1. HfZr4CN4 (R3m): MACE-MPA-0 (machine-learned potential) V/N 12 Å3/atom
2. TaRhCu2Ni2 (Imm2): PET-OMat-S (machine-learned potential) B0 214 GPa
3. BaCa2Sn (Cmcm, #63): DFT (PBEsol) B0 23 GPa
4. PdNiPtSi2 (Pmc2_1, #26), +2.4% biaxial strain in the (100) plane, other dimensions held: DFT (PBEsol) calculated electronic band gap 0.0 eV
5. CV2 (P-3m1, #164), -1% biaxial strain in the (11-20) plane: DFT (PBEsol) calculated electronic band gap 0.0 eV; vs experiment: unstrained VC0.5 (alloy, orthorhombic, Pbcn): band gap 0 eV (a metal, no gap)
6. VMoN2 (Pmm2): r2SCAN meta-GGA mean density of states in a window of roughly ±0.2 eV centred on EF 0.478 states/eV per atom, Fermi velocity averaged over the Fermi surface 3.912 10⁵ m/s
7. Ba4AsTe2I (I4/mmm, #139): HSE06 hybrid DFT (remark: doubtful: it includes the strain energy of another functional's geometry) formation enthalpy -1.8 eV atom⁻¹
8. PdNS2F6 (Cmmm, #65): SOGGA mean density of states in a window of roughly ±0.2 eV centred on EF 0.387 states/eV per atom
9. YNbS4 (I4_1/a, #88): DFT (PBEsol) V/N 22 Å3/atom
10. Zn3Hg2S4Te (Imm2, #44): PET-MAD-S 1.6 (machine-learned potential) V/N 24 Å3/atom
11. Si5GeSn4 (R3m, #160), +1% biaxial strain in the (10-10) plane, other dimensions held: LAK calculated electronic band gap 0.2 eV
12. BaSiN2 (I-42d, #122): SCAN+rVV10 V/N 14 Å3/atom; vs experiment: BaSiN2 (Cmce): volume 15.09 Å³/atom (150 K, diffraction)
13. BaBi4O6Br2 (I4/mmm, #139): DFT (PBEsol) mean density of states in a window of roughly ±0.4 eV centred on EF 0.177 states/eV per atom
14. Ba2Au3Al4As (P-4m2, #115): PET-MAD-S 1.6 (machine-learned potential) c44 35.77 GPa, Voigt-Reuss-Hill Poisson ratio ν_VRH 0.299, polycrystalline longitudinal sound velocity 3.802 km/s, polycrystalline transverse sound velocity 2.035 km/s, Debye temperature from elastic wave velocities 239.1 K
15. HfTaVN3 (P3m1, #156): DFT-LDA mean density of states in a window of roughly ±0.2 eV centred on EF 0.592 states/eV per atom
16. Sc4CoPt3 (Pmm2, #25): DFT (PBEsol) mean density of states in a window of roughly ±0.2 eV centred on EF 0.818 states/eV per atom, spin polarization P close to the Fermi level -0.30 %
17. triiron aluminide (Fm-3m, #225), +1.5% uniaxial strain along [110]: PBEsol+DMFT largest lasting magnetic moment of any d shell in the paramagnetic regime 2.202 Bohr magnetons, largest instantaneous d-shell moment m_inst 2.531 Bohr magnetons
18. oxygen (R-3m, #166), at 1.5 GPa: rev-vdW-DF2 strong-absorption onset (α = 10 μm⁻¹) 6.098 eV, 589 nm reflectivity 4.022 %, n(589 nm) 1.502, absorption index k at 589 nm 0.000, n(193 nm) 2.724, absorption index k at 193 nm 1.249; vs experiment: O2 (solid) at ambient pressure: refractive index 1.25 (4 K)
19. Zr6PtAl2 (P-62m, #189): MACE-MPA-0 (machine-learned potential) frequency of the lowest Γ-point optical mode (negative values denote imaginary frequencies) 75.42 cm-1
20. ErRu2GaC (Cmcm): PET-OMat-S (machine-learned potential) (remark: without LO-TO splitting) ω_max(Γ) 898 cm-1
21. MgCu2-type ScNi2, at 5 GPa: r2SCAN+rVV10 V/N 13 Å3/atom; vs experiment: ScNi2 (Fd-3m) at ambient pressure: volume 13.84 Å³/atom (diffraction)
22. Bi3SbSe2Te4 (Pm, #6): r2SCAN+rVV10 (remark: doubtful) absorption index k at 589 nm 3.024
23. SrPb2Te2Se (Immm): r2SCAN meta-GGA directionally averaged hole effective mass (harmonic mean) 0.211 mₑ, G_VRH 23.26 GPa, Young's modulus E in the Hill approximation 59.00 GPa, Voigt-Reuss-Hill Poisson ratio ν_VRH 0.268, polycrystalline longitudinal sound velocity 3.281 km/s
24. Li2TeCl6 (P-31m, #162), +4.5% uniaxial strain along [1-100]: HSE06+D3 calculated electronic band gap 3.5 eV